DFT results

Q: What does r2SCAN with the RPA's correction give for MoRu<sub>3</sub> (P-6m2, no. 187)?
A: The average E<sub>f</sub> of a set of vacancies after RPA correction is 2.80 eV.

Q: What does r2SCAN+rVV10 give for moganite (SiO<sub>2</sub>) (C2/c, no. 15)?
A: The net spin moment is 0.0 Bohr magnetons per atom.

Q: What does r²SCAN give for SrPt<sub>4</sub>P<sub>6</sub>(0 1 0) surface (C2/c, no. 15)?
A: The γ<sub>surf</sub> is 1.6 J/m^2.

Q: What does r²SCAN give for Fe<sub>3</sub>Co<sub>4</sub>(1 0 5) surface (I4/mmm, no. 139)?
A: The work function Φ is 4.6 eV.

When CrB (Cmcm) is measured, the bulk modulus is 269 GPa (powder, X-ray diffraction under hydrostatic compression).
Q: What does r²SCAN give for orthorhombic CrB?
A: The K<sub>0</sub> is 284 GPa.

Q: What does r²SCAN give for CaIrZn3 (Cmcm)?
A: The average volume per atom is 17 Å³ per atom.

Task: estimate the r2SCAN+U result for a V<sub>Mn</sub><sup>×</sup> center in Ba<sub>3</sub>Mn<sub>2</sub>O<sub>8</sub> (R-3m, no. 166) (Mn-rich).
Answer: formation enthalpy 8.1 eV

Task: estimate the r²SCAN result for B2 LiMg (Pm-3m, no. 221).
Answer: net spin moment 0.0 Bohr magnetons per atom

Task: estimate the r²SCAN result for iridarsenite (IrAs<sub>2</sub>).
Answer: Wulff shape elongation 1.06, particle flatness (Wulff model) 1.17, area fraction of the dominant facet family in the Wulff shape 25 %, Wulff-averaged surface energy 1.459 J/m^2, E<sub>f</sub> of a 5 nm nanoparticle -0.344 eV atom⁻¹ and sphericity Ψ of the equilibrium particle shape 0.91

Q: What does r²SCAN give for W3Si4 (I4/mmm)?
A: The formation energy is -0.3 eV atom⁻¹.

Task: estimate the r²SCAN result for W<sub>2</sub>AlC(10-12) surface (P6<sub>3</sub>/mmc, no. 194).
Answer: work function Φ 4.2 eV

Q: What does r2SCAN+rVV10 give for Pb<sub>31</sub>FeSe<sub>32</sub> (Pm-3m, no. 221)?
A: The formation energy is -0.6 eV atom⁻¹.